Calculated properties

Formula, Symmetry, Case, Theory, Remark, Average volume per atom [Å³ per atom], experimental value
CdAl₂SnO₆, No. 187, under 9 GPa pressure, DFT-LDA, -, 11, -
TiO2, P42/nmc, -, PBEsol+SOC, -, 10, TiO2 (P42/mnm): volume = 10.41 Å³/atom (diffraction)
CaPbHfTiO₆, No. 6, -, LAK, "doubtful: the cells may differ in a second way, such as a distortion that only some of them made, so their differences needn't come from the stated change", 14, -
Hg₂SSe, No. 115, -, SevenNet-0 (machine-learned potential), -, 29, -
BaSrTi2O6, Amm2, -1.5% biaxial strain in the (001) plane, PET-MAD-S 1.6 (machine-learned potential), -, 12, -
Pb₂Ge₂Se₃Te₃, No. 8, -, rVV10, -, 30, -
Ti₂SiGe, No. 12, -, DFT (PBEsol), -, 15, -
VSiCSn, P3m1, -, DFT (PBEsol), -, 17, -
Ba₂SrTi₃O₉, No. 156, -, DFT (PBE), -, 13, -
Li₂VBiO₆, No. 146, -, DFT (PBEsol), -, 11, -
Pb₃SnO, No. 221, -, SevenNet-l3i5 (machine-learned potential), -, 27, -
Al₄P₃Sb, No. 38, -, GFN1-xTB (tight binding), -, 22, -
ZrTi₃Si₂Ge₂, No. 25, under 12 GPa pressure, DFT (PBE), -, 15, -
CdMnS₂, No. 8, +2.4% [100] uniaxial strain, PET-OMat-S (machine-learned potential), -, 24, -
W₂Mo₂S₇Se, No. 6, -, rev-vdW-DF2, -, 18, -
stannite Cu₂HgGeS₄, -, +1% (001) biaxial strain, SevenNet-0 (machine-learned potential), -, 21, unstrained Cu2HgGeS4 (I-42m): volume = 19.84 Å³/atom (diffraction)